Calculated properties

α-Ca, under 4 GPa | vdW-DF-cx | cell volume per atom: 34.3 A^3/atom [experimental value: Ca (Fm-3m) at ambient pressure: volume 43.34 Å³/atom (diffraction)]
In2GaAlO6 (Cm), +3% biaxial strain in the (001) plane, other dimensions held | DFT (LDA) | electron effective mass: 0.22 m₀
YSc2GaN4 (Cm), under 8 GPa | DFT-PBEsol | electron effective mass: 0.28 m₀
Cs3BrI2 (C2/m), under 1.5 GPa | PBE+D3(BJ) | electron effective mass: 0.29 m₀
BaCaNI (Pmm2), under 4 GPa | DFT-PBEsol | lattice parameter a: 3.786 angstrom | lattice parameter b: 3.981 angstrom | cell length c: 7.732 angstrom | density: 4.536 g/cm^3 | mean NN distance: 2.500 angstrom | shortest N–neighbor distance in the first coordination shell: 2.249 angstrom
L12 MgAg3, (001) in-plane biaxial strain of +1% | MACE-MPA-0 (machine-learned potential) | min. optical phonon freq. at Γ (imag. as negative): 87.89 1/cm
MgZrTiO5 (Amm2), under +4.5% shear between [100] and [010] | rigid-ion Morse (force field) | strain energy: 5.820 meV per atom | shear stress component: 3.243 GPa
Mo2Cu (P-3m1), constrained to the Co2Cu lattice | PW91 | D(E) averaged from about 0.4 eV below to about 0.4 eV above EF: 0.775 states/eV per atom
TiF2Cl2 (Cmmm), (010) in-plane biaxial strain of -1% | PBE0 | calculated minimum direct energy gap: 3.338 eV
Fe7Ru (Im-3m) | DFT-PBEsol | lattice parameter a: 5.693 angstrom | density: 8.854 g/cm^3 | mean NN distance: 2.465 angstrom
ordered TaAs1.5P0.5 (Cm), -1% axial strain in the [001] direction | DFT-PBEsol | longest As bond length in the first coordination shell: 3.022 angstrom | average transverse strain: 0.216 %
Zn2SnSiO6 (R3), (0001) in-plane biaxial strain of +3% | DFT-PBE | calculated minimum direct energy gap: 1.800 eV
Ti2W5 (Fmmm), +2% uniaxial strain along [100] | DFT-r2SCAN | calculated band gap: 0.00 eV
KBaSnNbO6 (F-43m) | HSE06@PBE | calculated band gap: 5.13 eV
TaNbN2 (Imm2) | PET-MAD-S 1.6 (machine-learned potential) (remark: without LO-TO splitting) | highest-frequency Γ mode without LO–TO splitting: 624 1/cm
Li2GeMoO6 (R-3) | PET-OMat-S (machine-learned potential) | Hill shear modulus: 103.6 GPa | VRH-averaged elastic modulus E: 252.5 GPa | C11: 282.8 GPa | C12: 61.84 GPa | C13: 95.34 GPa | C33: 275.5 GPa